crystal	symmetry	theory	remark	formation energy [eV per atom]	experimental value
ordered NaTa<sub>0.5</sub>Nb<sub>0.5</sub>O<sub>3</sub>	R3	DFT-r2SCAN	doubtful: it includes the strain energy of another functional's geometry	-2.79	-
ordered Cd<sub>0.5</sub>Hg<sub>0.5</sub>S<sub>0.5</sub>Se<sub>0.5</sub>	P3m1	SCAN	doubtful: it includes the strain energy of another functional's geometry	-0.44	-
KO<sub>3</sub>Ta	C2/m	DFT (LDA)	doubtful: it includes the strain energy of another functional's geometry	-3.04	KO3Ta (perovskite, Pm-3m): formation enthalpy -1408 kJ/mol (powder, calorimetry)
ordered Zr<sub>3</sub>Co<sub>2</sub>Ge<sub>0.5</sub>Si<sub>2.5</sub>	Cm	MACE-MPA-0 (machine-learned potential)	-	-0.85	-